Calculated properties

compound & symmetry & system & functional & remark & result & measured \\
\hline
rhombohedral Ca6W2N6O & R-3 & at a pressure of 9 GPa & HSE06 hybrid DFT & - & calculated Eg (direct) 2.369 eV; median energy of optical excitations 6.325 eV & - \\
Mn2NiMoO6 & R3 & at 2 GPa & r2SCAN meta-GGA & doubtful & lattice constant a 5.029 angstrom; c-axis lattice parameter 14.00 angstrom; crystal density 5.859 g/cm³; average nearest-neighbor distance ⟨dNN⟩ 1.957 angstrom; minimum first-shell distance around O 1.906 angstrom; distance from oxygen to the furthest atom in its first coordination sphere 2.179 angstrom & - \\
cubic SnAu & Pm-3m & - & PET-OMat-S (machine-learned potential) & - & shear modulus (VRH average) 2.98 GPa; E_VRH 8.82 GPa; energy relative to the P63/mmc phase 131.8 meV/atom; Poisson's ratio (Voigt–Reuss–Hill average) 0.480; speed of sound (longitudinal, polycrystalline) 2.562 km/s; polycrystalline transverse sound velocity 0.505 km/s & SnAu (hexagonal, P63/mmc): Poisson's ratio = 0.3 (resonance); SnAu (δ, P63/mmc): Young's modulus = 87 GPa (bulk specimen, nanoindentation) \\
orthorhombic Cd2Pb2SeTe3 & Fmm2 & - & PET-OMAD-S (machine-learned potential) & - & E_form -0.25 eV atom⁻¹ & - \\
tetragonal cadmium aluminate & P-42m & - & MS-PBEl & - & E_form -2.32 eV atom⁻¹ & CdAl2O4 (cubic): formation enthalpy = -1916.9 kJ/mol (298 K) \\
ilmenite-type magnesium metagermanate & - & -1.5% [1-100] uniaxial strain, lateral dimensions fixed & HSE06 hybrid DFT & - & calculated band gap Eg 6.17 eV & unstrained MgGeO3 (Pbca): optical gap = 5.68 eV (polycrystal, 295 K, diffuse reflectance) \\
orthorhombic Hf2PdN & Cmcm & uniaxially strained by +3% along [100] & MACE-MPA-0 (machine-learned potential) & - & strain energy 8.647 meV/atom; uniaxial normal stress (compression negative) 6.090 GPa & - \\
rhombohedral YNi2TaO6 & R3 & cell parameters taken from ScNi2TaO6 & CHGNet 0.3.0 (machine-learned potential) & - & B0 186 GPa & - \\
hexagonal tellurium disulfide & P63/mmc & - & rev-vdW-DF2 & - & calculated band gap Eg 0.33 eV & - \\
Bi2O2S & Pnnm & at 6 GPa & RS-DDH & - & calculated band gap Eg 1.32 eV & - \\
triclinic C11H17NSe3 & P1 & - & GW (G₀W₀@r2SCAN) & - & calculated Eg (direct) 5.184 eV & - \\
tetragonal IrPt4Ni3 & I4/mmm & - & DFT (PBEsol) & - & B0 269 GPa & - \\
tetragonal Nb5Se2 & I4/mmm & - & optPBE-vdW & - & DOS near EF (about ±0.2 eV) 0.809 states/eV per atom & - \\
orthorhombic tin monosulfide & Imm2 & uniaxially strained by +2% along [001] & rev-vdW-DF2 & - & strain energy 1.711 meV/atom; uniaxial normal stress (compression negative) 1.223 GPa & - \\
tetragonal dicalcium magnesium disilicate & P-421m & - & DFT (PBEsol) & - & calculated Eg (direct) 4.917 eV & - \\
cubic Ag3BiO4 & P-43m & - & optPBE-vdW & - & DOS near EF (about ±0.2 eV) 0.633 states/eV per atom & - \\
1T'-TaTe2 & C2/m & +3% biaxial strain in the (100) plane & r2SCAN+D3(BJ) & - & lattice constant a 14.57 angstrom; lattice constant b 3.771 angstrom; c-axis lattice parameter 9.727 angstrom; crystal density 8.829 g/cm³; average nearest-neighbor distance ⟨dNN⟩ 2.743 angstrom; minimum first-shell distance around Ta 2.666 angstrom & TaTe2 (C2/m): a = 14.76, b = 3.63, c = 9.32 Å (X-ray diffraction at room temperature, on the paper's own axes); unstrained TaTe2 (monoclinic, C2/m): density = 9.4 g/cm³ (298 K) \\
tetragonal CuAl8 & I4/mmm & - & BEEF-vdW & - & DOS near EF (about ±0.2 eV) 0.329 states/eV per atom & - \\
1T-palladium diselenide & - & uniaxially strained by -2.4% along [0001] & HSE06 hybrid DFT & - & mean atomic volume 19.9 Å³ per atom & unstrained PdSe2 (Pbca): volume = 21.20 Å³/atom (diffraction) \\
tetragonal AgPtAu6 & I4/mmm & - & OFR2 & - & DOS near EF (about ±0.2 eV) 0.308 states/eV per atom & - \\
tetragonal Pd2Pt2Al & I4/mmm & uniaxially strained by +3% along [100] & DFT (PBEsol) & - & DOS near EF (about ±0.2 eV) 1.018 states/eV per atom; uniaxial normal stress (compression negative) 2.991 GPa & - \\
NaGaTe2 & P-4m2 & on the lattice of AgGaTe2 & B1WC & - & calculated Eg (direct) 1.364 eV; median energy of optical excitations 5.508 eV & - \\
Al4As3Sb & R3m & +1% uniaxial strain along [0001] & HSEsol & - & calculated band gap Eg 1.13 eV & - \\
monoclinic LiH2I & P21/m & -0.75% (001) biaxial strain & r2SCAN+D3(BJ) & - & strain energy 0.451 meV/atom; average in-plane normal stress (+ tensile, − compressive) -0.295 GPa & - \\